First-principles data

We ran PBE on Ga2MgS2Se2 (#5) ((001) plane strained biaxially by +0.75%) and found that its mean electron effective mass is 0.21 electron masses. We ran PBE on cubic perovskite calcium hafnate (#221) and found that its mean electron effective mass is 0.50 electron masses. When Li2NbO6Ta (#5) (uniaxial ε_[010] = +2%, ε⊥ = 0) is calculated with PBEsol (remark: doubtful), the mean electron effective mass is 2.30 electron masses. When low kalsilite (AlKO4Si) is calculated with PBEsol, the mean electron effective mass is 0.48 electron masses. When HfSiO4 (hafnium silicate) (#187) (-4.5% biaxial strain parallel to (0001), zero out-of-plane strain) is calculated with r²SCAN+rVV10, the mean electron effective mass is 0.69 electron masses. We ran PBE on a freestanding sheet of ordered Hf0.5Zr0.5Se2 (remark: doubtful) and found that its mean electron effective mass is 0.29 electron masses. When zinc-blende aluminum phosphide (+1.6% biaxial strain parallel to (111), zero out-of-plane strain) is calculated with PBE, the mean electron effective mass is 0.34 electron masses. When a freestanding sheet of Ga2In2SSe3 (in-plane εxx = εyy = -1.5%) is calculated with PBEsol, the mean electron effective mass is 0.22 electron masses. We ran PBE+D3 on wurtzite InP (P63mc) and found that its mean electron effective mass is 0.06 electron masses. As measured, InP (P63mc) has an electron mass of 0.078 m_e (nanostructure, along c, magneto-photoluminescence up to 29 T). We ran PBE on SnSiO4 (P321) and found that its mean electron effective mass is 0.57 electron masses. We ran AM05 on ScInGaN3 (P3m1) and found that its mean electron effective mass is 0.37 electron masses. We ran PBEsol on FeNaO6Y2 (#148) ([0001] axis strained uniaxially by +1.5%) and found that its mean electron effective mass is 1.57 electron masses. When ordered Mg0.2Zn0.8O (#82) ((001) plane strained biaxially by -1%) is calculated with PBEsol, the mean electron effective mass is 0.19 electron masses. We ran PBE on C2GaV (#156) ([0001] axis strained uniaxially by -1.5%) and found that its mean electron effective mass is 5.00 electron masses. When CO8Si3 (#12) is calculated with SCAN, the mean electron effective mass is 0.73 electron masses. We ran PBE on baddeleyite (zirconium dioxide) ((001) plane strained biaxially by +1.5%) (remark: doubtful) and found that its mean electron effective mass is 1.66 electron masses. We ran PBE on O7SSi2Sn2 (#8) and found that its mean electron effective mass is 0.32 electron masses. When ordered Hf0.25Zr0.75O2 (#115) is calculated with PBE, the mean electron effective mass is 0.87 electron masses. We ran r2SCAN on Al5InN6 (P2/m) (remark: doubtful) and found that its mean electron effective mass is 0.37 electron masses. When 27R-silicon carbide ([1-100] axis strained uniaxially by -0.8%) is calculated with PBEsol, the mean electron effective mass is 0.39 electron masses. In experiments on unstrained SiC (α, wurtzite, P63mc), the electron mass is 0.6 m_e. When AlCu3In2O6 (#164) is calculated with PBEsol, the mean electron effective mass is 0.55 electron masses. When ScInN2 (P4/mmm) is calculated with PBEsol, the mean electron effective mass is 0.11 electron masses. We ran PBEsol on lonsdaleite (carbon) ((0001) plane strained biaxially by -1%) and found that its mean electron effective mass is 0.37 electron masses. Measurements on unstrained C (diamond, Fd-3m) find an electron mass of 0.386 m_e (single crystal, conductivity, time-resolved cyclotron resonance). We ran r2SCAN on KLaHf2S6 (P4/mmm) and found that its mean electron effective mass is 0.29 electron masses.